Calculated properties

Compound & Symmetry & Functional & Remark & B$_0$ [GPa] & measured \\
\hline
Br$_2$Cl$_2$CsOV & C2, no. 5 & PET-OMAD-S (machine-learned potential) & - & 8 & - \\
magnesium tungsten oxide (MgWO$_4$) & Cmcm, no. 63 & DFT-PBEsol & - & 60 & MgWO4 (wolframite, P2/c): bulk modulus 160 GPa (powder, high-pressure x-ray diffraction) \\
CoPt & Pmma & EAM (force field) & not the ground state & 225 & - \\
MgTi2Pt3 & P4/mmm & DFT-PBEsol & - & 179 & - \\
intermetallic Y$_2$AgSn & Fm-3m, no. 225 & DFT-PBEsol & - & 74 & - \\
Ru5IrNi3 & P31m & DFT-PBEsol & - & 298 & - \\
GeSi$_7$TaW$_3$ & P4mm, no. 99 & DFT-PBEsol & - & 217 & - \\
BaBiCdK$_2$Sb & I2$_1$2$_1$2$_1$, no. 24 & SevenNet-l3i5 (machine-learned potential) & - & 13 & - \\
copper indium tin antimonide (Cu$_2$In$_2$SnSb) & P-4m2, no. 115 & DFT-PBEsol & - & 72 & - \\
intermetallic La$_2$Au & P-3m1, no. 164 & DFT-HSE06 & - & 24 & - \\
CN$_2$Sr & C2/m, no. 12 & DFT-r2SCAN & - & 62 & - \\
intermetallic NbPd$_5$Zn & P4/mmm, no. 123 & DFT-PBEsol & - & 176 & - \\